Calculated properties

DFT-PBE gives LuCo2P2 in I4/mmm a volume of 13.5 Å³ per atom.
PET-OMAD-S (machine-learned potential) predicts that InGaN2 in P3m1 has a formation energy of -0.24 eV/atom.
Measurements on unstrained WS2 (P63/mmc) find a highest zone-centre phonon of 438.3 cm⁻¹ (powder, 300 K, infrared reflectance). optB86b-vdW predicts that hexagonal WS2 in P63/mmc, #194 ((0001) biaxial strain, ε = +2.4%) (remark: without LO-TO splitting) has an ω_max(Γ) of 421 1/cm.
In the lab, unstrained AlP (F-43m) shows a zone-centre TO phonon of 54.6 meV (300 K). SevenNet-l3i5+D3(BJ) (machine-learned potential) gives zinc-blende AlP in F-43m, #216 ((110) biaxial strain, ε = -2.4%) (remark: without LO-TO splitting) an ω_max(Γ) of 426 1/cm.
Measurements on Sn (I41/amd) find a volume of 27.05 Å³/atom (diffraction). TPSS gives lonsdaleite-type Sn (input structure in space group P63/mmc) a volume of 36.1 Å³ per atom.
DFT-PBE gives TiTaSiGe in Pmmm (-2% uniaxial strain along [100]) a calculated energy gap of 0.00 eV.
DFT-PBEsol gives In4Ga2PSb5 in P3m1 a formation energy of -0.07 eV/atom.
PET-MAD-S 1.6 (machine-learned potential) predicts that trigonal ordered Cd0.5Hg0.5Se in P3m1, #156 ((0001) biaxial strain, ε = +1%) has a volume of 29.7 Å³ per atom.
EAM (force field) gives monoclinic Ni4PtCoFe4 in Pm, #6 a G_VRH of 52.84 GPa, a VRH Young's modulus of 142.5 GPa, a Poisson's ratio νH in the Hill approximation of 0.349, an aggregate compressional wave velocity VP of 4.682 km/s, a transverse acoustic velocity vT in polycrystalline form of 2.256 km/s and a Debye temperature derived from elastic moduli of 335.6 K.
DFT-PBE predicts that rhombohedral Al5V in R-3c, #167 has an a-axis length of 4.944 Å, a c-axis lattice parameter of 26.09 Å, a crystal density of 3.352 g/cm³, an average nearest-neighbor distance ⟨dNN⟩ of 2.708 Å, a d_min(Al–first shell) of 2.705 Å and a maximum distance from Al to its first-shell neighbors of 2.997 Å.
DFT-PBE gives rhombohedral AlScAs2 in R-3m, #166 a formation energy of -0.71 eV/atom.
DFT-r2SCAN gives tetragonal MnKTlF4 in I4mm, #107 a total magnetic moment per atom of 0.71 Bohr magnetons per atom.
CHGNet 0.3.0 (machine-learned potential) gives violarite (FeNi2S4) in Fd-3m (+1.5% biaxial strain in the (111) plane, other dimensions held) a ΔE vs. the undeformed cell of 4.204 meV per atom and a mean biaxial stress (tension positive) of 2.274 GPa.
DFT-PBE gives GdGa2AlO6 in Cm a formation energy of -2.45 eV/atom.
PBE+D3(BJ) predicts that trigonal ordered W0.5Mo0.5S1.75Te0.25 in P3m1, #156 ((0001) biaxial strain, ε = +0.75%) has a ΔE vs. the undeformed cell of 1.586 meV per atom and a mean biaxial stress (tension positive) of 2.010 GPa.
DFT-PBE gives triclinic Ni3LiNa2O6 in P-1, #2 ((010) biaxial strain, ε = -4.5%) a near-Fermi-level density of states (DOS, window half-width ≈ 0.4 eV) of 0.331 states/eV per atom, a spin polarization around the Fermi energy of 94.45 % and a maximum spin magnetic moment on a single atom of 0.846 Bohr magnetons.
Experiment gives unstrained SiO2 (α-quartz (high-temperature form), P6222) a density of 2.52 g/cm³. Experiment gives unstrained SiO2 (β-quartz, P6222) a = 5.02, c = 5.48 Å (single crystal, high-temperature phase, stable above 573 C). DFT-PBEsol predicts that hexagonal SiO2 in P6222, #180 (+3% [1-100] uniaxial strain) has an a-axis length of 5.218 Å, a c-axis lattice parameter of 5.497 Å, a crystal density of 2.349 g/cm³, an average nearest-neighbor distance ⟨dNN⟩ of 1.628 Å, a d_min(Si–first shell) of 1.625 Å and a maximum distance from Si to its first-shell neighbors of 1.631 Å.
As measured, unstrained LiAlO2 (P41212) has a volume of 10.43 Å³/atom (345 K, diffraction). PBE+D3(BJ) predicts that α-LiAlO2 in R-3m (+1% biaxial strain in the (0001) plane) has a volume of 8.1 Å³ per atom.
PBE+D3(BJ) predicts that rhombohedral InBi2SbTe6 in R3m, #160 ((0001) biaxial strain, ε = +2.4%) has a ΔE vs. the undeformed cell of 6.486 meV per atom and a mean biaxial stress (tension positive) of 1.315 GPa.
DFT-r2SCAN gives cubic Ag3Pt in Pm-3m, #221 ((001) biaxial strain, ε = +1.5%) a near-Fermi-level density of states (DOS, window half-width ≈ 0.2 eV) of 0.283 states/eV per atom, a Fermi velocity averaged over the Fermi surface of 9.935 10⁵ m/s, a ΔE vs. the undeformed cell of 2.783 meV per atom and a mean biaxial stress (tension positive) of 1.540 GPa.
DFT-PBE gives AlNbP2Cl2 in P2/m (remark: doubtful) a near-Fermi-level density of states (DOS, window half-width ≈ 0.2 eV) of 0.584 states/eV per atom.
As measured, Cu (Fm-3m) has a bulk modulus of 140 GPa (cold-drawn). DFT-PBE predicts that Cu has a bulk elastic modulus of 139 GPa.
DFT-PBE gives orthorhombic FeCrB in Fmmm, #69 (in the unit cell of MoFeB) an average nearest-neighbor distance ⟨dNN⟩ of 2.278 Å and a Cr-site bond length averaged over the 15 nearest neighbours of 2.655 Å.
PBE0@PBE gives cubic Ca3AsF3 in Pm-3m, #221 a calculated smallest direct gap of 3.978 eV.